monoclinic Sn6AlGa2N3 in C2/m | DFT (PBEsol) | electronic DOS in a window of about ±0.4 eV centered on the Fermi energy: 0.337 states/eV per atom
tetragonal InNi2Al in P4/mmm | DFT (PBEsol) | elastic stiffness constant C13: 125.1 GPa | elastic stiffness constant C33: 200.6 GPa | elastic stiffness constant C44: 83.50 GPa | ν_VRH: 0.324 | polycrystalline P-wave velocity: 5.362 km s⁻¹ | transverse acoustic velocity vT in polycrystalline form: 2.735 km s⁻¹
orthorhombic Hf3PbO in Cmcm, under biaxial strain of -3% in the (010) plane | r2SCAN meta-GGA (remark: doubtful) | strain energy per atom: 19.03 meV per atom
rhombohedral Ga3Al4P6As in R3m, under biaxial strain of +1.2% in the (0001) plane | GW (G₀W₀@r²SCAN) | calculated minimum direct band gap: 2.487 eV
Pt2NiSi3 in R3m, -1% biaxial strain in the (11-20) plane | DFT (PBEsol) | electronic DOS in a window of about ±0.2 eV centered on the Fermi energy: 0.405 states/eV per atom | strain energy per atom: 1.398 meV per atom | half-trace of the in-plane stress tensor (compression negative): -1.554 GPa
Ca2FeO3Cl in P4/nmm, -2% biaxial strain in the (001) plane | r2SCAN meta-GGA | electronic DOS in a window of about ±0.4 eV centered on the Fermi energy: 0.209 states/eV per atom | degree of spin polarisation around EF: -68.44 % | largest on-site spin moment: 3.885 Bohr magnetons | strain energy per atom: 8.071 meV per atom | half-trace of the in-plane stress tensor (compression negative): -4.417 GPa [experiment: Ca2FeO3Cl (P4/nmm): ordered moment 3.89 μB (for Fe, at 4 K, by neutron diffraction, on a powder)]
monoclinic Ag4SnSiS2Te4 in Cm | HSE06 hybrid DFT | volume: 28.7 Å³ per atom
hexagonal VCo7 in P-6m2 | DFT (PBEsol) (remark: doubtful) | compression modulus: 245 GPa
orthorhombic Cd2BiPO6 in Cmc21 | DD-RSH-CAM | calculated minimum direct band gap: 4.927 eV
KLaHf2O6 in Amm2 | r2SCAN meta-GGA | calculated minimum direct band gap: 4.361 eV
orthorhombic Se (elemental selenium) in Pnnm | r²SCAN+D3(BJ) (remark: doubtful) | hole conductivity effective mass (directional harmonic mean): 1.517 m₀ [experiment: Se (trigonal, P3121): hole mass 1.4 m_e (density-of-states)]
tetragonal Hf5Zn4Al in P4/mmm | HSE06 hybrid DFT | compression modulus: 118 GPa
trigonal Hg2ZnSb2 in P3m1, under biaxial strain of +0.5% in the (0001) plane | PBEsol+D3(BJ) | electronic DOS in a window of about ±0.2 eV centered on the Fermi energy: 0.423 states/eV per atom
trigonal Nb2Ti3Cu4 in P-3m1 | HSE06 hybrid DFT (remark: without LO-TO splitting) | highest-frequency Γ mode without LO–TO splitting: 265 cm-1
rhombohedral CdHg3Te4 in R3m | r2SCAN meta-GGA | a: 4.652 Å | c-axis length: 45.48 Å | volumetric mass density: 7.158 g/cm^3 | mean nearest-neighbor separation: 2.844 Å
orthorhombic YCo2B2 in Fddd | DFT (PBEsol) | electronic DOS in a window of about ±0.2 eV centered on the Fermi energy: 0.461 states/eV per atom | polycrystalline shear modulus in the Voigt-Reuss-Hill approximation: 59.50 GPa | Young's modulus (Voigt–Reuss–Hill average): 161.5 GPa | ν_VRH: 0.357 | polycrystalline P-wave velocity: 6.422 km s⁻¹ | transverse acoustic velocity vT in polycrystalline form: 3.029 km s⁻¹